Computed values

| compound | space group | case | theory | result | observed |
|---|---|---|---|---|---|
| tetragonal Sr$_{2}$VNbO$_{6}$ | P4/mmm, No. 123 | -0.75% biaxial strain in the (001) plane | PBE | unit cell dimension a 5.587 angstrom; lattice parameter c 4.001 angstrom; volumetric mass density 5.519 g/cm³; mean NN distance 2.144 angstrom; shortest bond length from V to its first coordination sphere 1.975 angstrom; maximum distance from V to its first-shell neighbors 2.001 angstrom | - |
| monoclinic Li$_{2}$HfO$_{3}$ | C2/m, No. 12 | - | HSE06 | calculated direct gap E$_{g}$,dir 6.350 eV | - |
| V3Mn9O16 | C2 | - | PBE+U | net spin moment 0.1 μB/atom | - |
| Ga-I | - | +3.6% biaxial strain in the (100) plane | PBE | volume 21 Å³ per atom | unstrained Ga (Cmce): volume 19.59 Å³/atom (diffraction) |
| Ta2Nb2WC5 | R-3m | - | PBE | volume 11 Å³ per atom | - |
| trigonal TiMoCN | P3m1, No. 156 | -1.2% biaxial strain in the (10-10) plane | LDA | electronic density of states near the Fermi level (within about 0.2 eV) 0.353 states/eV per atom | - |
| Y2CoO4 | I4/mmm | at 4 GPa | PW91 | calculated VBM–CBM gap 0.0 eV | - |
| monoclinic WMoSe$_{2}$Te$_{2}$ | Pm, No. 6 | +1.8% shear strain between [100] and [010] | PBE | electronic density of states near the Fermi level (within about 0.4 eV) 0.306 states/eV per atom | - |
| Ir2P | Fm-3m | - | MACE-MPA-0 (machine-learned potential) | min. optical phonon freq. at Γ (imag. as negative) 183.9 cm⁻¹ | - |
| InGaAs2 | P3m1 | - | PBE0 | calculated VBM–CBM gap 1.1 eV | Ga0.5In0.5As (alloy, F-43m): band gap 0.72 eV (polycrystal, 300 K, direct, n = 5e16 to 2.5e18 cm-3, photoconductivity) |
| monoclinic GaY$_{2}$BSb$_{4}$ | Pm, No. 6 | - | PET-MAD-S 1.6 (machine-learned potential) | K$_{0}$ 54 GPa | - |
| CeAl4 | I4/mmm | - | PBEsol | net spin moment 0.1 μB/atom | - |